Computed values

1. ZrS2 (P6_3/mmc, #194), ultrathin sheet, 2-layer slab: PBE+D3(BJ) ionization potential (IP) 6.55 eV; vs measured: ZrS2 (P-3m1): ionisation energy 6.9 eV (single crystal, (001) face, photoemission threshold)
2. GeSb2S2Te2 (R3m, #160), ultrathin sheet, 2-layer slab: HSE06 (remark: doubtful: the step to a band edge, which was taken from another method's bands, may not hold here) computed bandgap 0.00 eV
3. CuAu-type NiPt, (1 1 0)-oriented surface, t_film = 9.5 Å: GGA-PBEsol mean nearest-neighbor separation 2.565 Å, film thickness (nucleus to nucleus) 7.536 Å, closest atom–atom distance 2.540 Å
4. InAl4P3As2 (Cm, #8): HSE06 computed minimum direct band gap 2.109 eV
5. orthorhombic AgInS2, (0 1 0)-oriented surface, t_film = 8.2 Å: r2SCAN+rVV10 conduction band minimum below the vacuum level 4.48 eV
6. WMo2Si6 (C222, #21), (0 0 1)-oriented surface, t_film = 6.6 Å: rSCAN (remark: doubtful: it includes the strain energy of another functional's geometry) surface formation energy 2.05 J/m2
7. NaV3O8 (P2_1/m, #11), Hf atom occupying a vanadium lattice site (Hf_V) (5-fold site), doped with 16.7% hafnium: GGA-PBE (remark: doubtful: the moment doesn't fit the electron count, so bands are partly filled on this k-mesh) computed largest Eg near the Fermi energy 1.303 eV, computed energy gap between occupied and unoccupied states 0.000 eV
8. Gd4TiO4Se4 (C2/m, #12): GGA-PBEsol (remark: doubtful) computed largest Eg near the Fermi energy 0.392 eV, computed energy gap between occupied and unoccupied states 0.392 eV; vs measured: band gap 0.38 eV (polycrystal, transport gap)
9. In3P2As (Imm2, #44): LDA (remark: without LO-TO splitting) top zone-centre optical mode 329 cm^-1
10. Mg2Sc (P6_3/mmc, #194), Ag atom occupying a Mg lattice site (Ag_Mg), 1 out of 16: PET-MAD-S 1.6 (machine-learned potential) substitution energy E_sub -0.04 eV
11. L12 Pd3Fe (Pm-3m, #221), (1 1 1)-oriented surface, t_film = 9.0 Å: LDA (VWN) (remark: doubtful: it includes the strain energy of another functional's geometry) surface formation energy 1.92 J/m2
12. LiCuAl10O16 (P2/m): GGA-PBEsol cell length a 5.634 Å, lattice parameter b 5.671 Å, lattice constant c 7.952 Å
13. InGaNAs (P3m1, #156), (11-20)-oriented surface, t_film = 3.8 Å: GGA-PBE ionization potential (IP) 5.29 eV
14. TaNbO3 (Cm, #8): GGA-PBEsol cell length a 11.68 Å, lattice parameter b 2.819 Å, lattice constant c 7.462 Å, theoretical density 9.450 g/cm3, mean nearest-neighbor separation 2.075 Å, lattice angle β of the conventional cell 112.9 degrees
15. NbWTe4 (P-6m2, #187), neutral vacancy on the Te sublattice (V_Te) (next to 3 W), 24-atom supercell, elemental reference states: rev-vdW-DF2 defect formation enthalpy ΔHf 3.18 eV
16. W2Ag (Fmmm), (010) surface, 4.4 Å film: GGA-PBE workfunction 4.44 eV
17. Fe2PtNi (Pmmm, #47): EAM (force field) (remark: without LO-TO splitting) top zone-centre optical mode 279 cm^-1
18. YSc (P-6m2, #187): PET-OMat-S (machine-learned potential) mean atomic volume 28.7 Å^3/atom
19. PbSiGe2 (P-4m2, #115): LDA average DOS within approximately ±0.4 eV of the Fermi level 0.080 states/eV per atom
20. MgPdO2 (R-3m), (10-10) surface, 4.4 Å film: LDA average DOS within approximately ±0.2 eV of the Fermi level 0.699 states/eV per atom
21. TaMoN2 (P-3m1, #164), (10-10)-oriented surface, t_film = 4.9 Å: LDA mean nearest-neighbor separation 2.094 Å, film thickness (nucleus to nucleus) 3.719 Å, closest atom–atom distance 2.080 Å
22. PbSnI6 (R3, #146), ultrathin sheet, 1-layer slab: HSE06@PBE computed minimum direct band gap 1.643 eV
23. C11b FeAl2, (1 0 0)-oriented surface, t_film = 5.9 Å: LDA (remark: doubtful) surface formation energy 2.87 J/m2
24. SiGe2N4 (P2_1/m, #11): HSE06@PBE computed bandgap 4.11 eV